| formula | space group | system | theory | remark | result | measured |
|---|---|---|---|---|---|---|
| potassium hexafluoroiridate(V) | R-3m, No. 166 | (11-20) facet, slab thickness = 15.2 Å | mBEEF | - | net magnetization 0.25 Bohr magnetons per atom | - |
| K2Ag2ZrTe4 | C222 | Nb substituting for Zr, 1 in 4 | r2SCAN | - | calculated max. energy gap near EF 0.893 eV; calculated occupied-unoccupied gap 0.311 eV | - |
| Ta3Nb2VC6 | C2/m, No. 12 | - | r2SCAN | - | unit-cell parameter a 5.421 Å; b 9.397 Å; unit-cell edge length c 5.423 Å; mass per unit volume 10.86 g/cm3; average nearest-neighbour interatomic distance 2.192 Å; ∠(a, c) of the conventional cell 109.5 deg | - |
| VSn | I4/mmm | (001) surface, 14.8 Å film | r2SCAN | - | average nearest-neighbour interatomic distance 2.690 Å; height difference between the highest and lowest nuclei in the film 12.05 Å; closest atom–atom distance 2.543 Å | - |
| La2CuSbS5 | Ima2, No. 46 | - | HSEsol | - | calculated max. energy gap near EF 2.351 eV; calculated occupied-unoccupied gap 2.351 eV | band gap = 2.06 eV |
| BaCu2Al | R-3m | (11-20) surface, 12.8 Å film | r2SCAN+SOC | - | work function 2.93 eV | - |
| ScIn3Ga2N6 | P3m1, No. 156 | neutral point defect Sc_Ga (site 1 of 2), periodic cell with 36 atoms | LDA | - | calculated max. energy gap near EF 0.918 eV; calculated occupied-unoccupied gap 0.918 eV | - |
| MnCo2CuN | P2/m, No. 10 | point defect Ni_Cu, 1 out of 6 | r2SCAN | - | density of states within about 0.4 eV of the Fermi energy 0.557 states/eV per atom; spin polarisation of the electronic states near the Fermi level -54.73 %; M_tot per cell 40.41 μB; largest atomic spin magnetic moment 3.246 μB | - |
| Pd3Ge | I4/mcm | Ag substituting for Pd (13-fold site), 1 in 24 | PBEsol | - | density of states within about 0.4 eV of the Fermi energy 0.289 states/eV per atom | - |
| Sc4PtCu2Al | R-3m, No. 166 | - | PET-MAD-S 1.6 (machine-learned potential) | - | volume per atom 17.8 Å³/atom | - |
| Rb2PdF3Cl | Amm2 | (110) surface, 7.1 Å film | vdW-DF3-opt1 | - | calculated Eg^dir 1.882 eV | - |
| MgSnSb2 | I-42d, No. 122 | point defect Si_Sn, 1 out of 10 | B1WC | - | calculated max. energy gap near EF 1.342 eV; calculated occupied-unoccupied gap 1.342 eV | - |
| CdHgZnS3 | P2_1, No. 4 | - | r2SCAN | - | ΔEf -0.68 eV per atom | - |
| Ca2TiRh4As3 | P-4m2, No. 115 | neutral point defect Rh_As (5-fold site), 30-atom simulation cell, with respect to the elemental phases | PBEsol | - | E_form 2.63 eV | - |
| Mg2InPN4 | Pmn2_1, No. 31 | point defect Hg_In, 1 out of 8 | TM | - | M_tot per cell 1 μB; largest atomic spin magnetic moment 0.297 μB | - |
| Ba3MnSn2O9 | P-3m1, No. 164 | neutral point defect V_Sn, periodic cell with 30 atoms | HSE06 | doubtful | calculated max. energy gap near EF 0.719 eV | - |